| Compound | Space group | System | Theory | Result | observed |
|---|---|---|---|---|---|
| monoclinic Hf1 Nb1 S6 Zr1 | #8 | P at the S position (PS) (next to 1 Nb and 2 Zr), 8.33% P | PBE+D3(BJ) | lattice parameter a 12.87 Å; lattice parameter b 3.512 Å; c-axis lattice parameter 8.344 Å; average distance from the dopant site to its 3 nearest neighbors 2.521 Å; change in average atomic volume -0.133 % | - |
| tetragonal As1 Mn1 Na1 | #129 | - | DFT (PBE) | lattice parameter a 4.106 Å; c-axis lattice parameter 7.099 Å | a = 4.199 Å (powder, 14 K, neutron diffraction) |
| tetragonal Hf1 O6 Ru1 Sr2 | #87 | - | DFT (PBEsol) | lattice parameter a 5.605 Å; c-axis lattice parameter 8.032 Å | - |
| zinc-blende CdTe | F-43m | - | DFT (PBEsol) | lattice parameter a 6.470 Å; theoretical density 5.887 g/cc; mean nearest-neighbour distance 2.801 Å; Cd–neighbour distance averaged over the 4 closest atoms 2.801 Å | a = 6.481 Å (zincblende, 300 K), density 5.85 g/cm³ (300 K) |
| La2CuSi | P4/mmm | - | DFT (PBE) | lattice parameter a 3.639 Å; c-axis lattice parameter 7.528 Å; theoretical density 6.153 g/cc; mean nearest-neighbour distance 3.184 Å; shortest nearest-neighbor distance 3.179 Å | - |
| monoclinic Ge2 N4 Sn1 | #11 | Sb at the Ge position (SbGe) (site 1 of 2), 1 in 12 | DFT (PBEsol) | lattice parameter a 8.338 Å; lattice parameter b 3.229 Å; c-axis lattice parameter 8.339 Å; average distance from the dopant site to its 4 nearest neighbors 2.024 Å; change in average atomic volume 1.997 % | - |
| Ga5AlSb6 | P3m1 | Sn substituting for Sb (site 6 of 6), 1 in 18 | DFT (r2SCAN) | lattice parameter a 4.344 Å; c-axis lattice parameter 21.24 Å; average distance from the dopant site to its 4 nearest neighbors 2.619 Å; change in average atomic volume -0.045 % | - |
| CdZnIn4O8 | F-43m | - | DFT (PBEsol) | lattice parameter a 9.078 Å | - |
| rock-salt LiBr | - | - | DFT (PBE) | lattice parameter a 5.513 Å | a = 5.49 Å (NaCl structure, x-ray diffraction) |
| Cu2In2SeS3 | C2 | Zn substituting for Cu, 1 in 8 | DFT (PBEsol) | lattice parameter a 12.51 Å; lattice parameter b 5.586 Å; c-axis lattice parameter 5.585 Å; average distance from the dopant site to its 4 nearest neighbors 2.374 Å; change in average atomic volume 1.647 % | - |
| hexagonal Ge1 Mn3 | #194 | - | DFT (PBE) | lattice parameter a 5.163 Å; c-axis lattice parameter 4.175 Å; theoretical density 8.183 g/cc; mean nearest-neighbour distance 2.515 Å; shortest nearest-neighbor distance 2.493 Å | a = 5.347 Å (D0_19, composition Mn3.4Ge) |
| wurtzite BN | - | C at the N position (CN), under -0.75% of biaxial strain in the (0001) plane, 1 in 18 | DFT (PBEsol) | lattice parameter a 2.523 Å; c-axis lattice parameter 4.228 Å; average distance from the dopant site to its 4 nearest neighbors 1.573 Å; change in average atomic volume 0.451 % | - |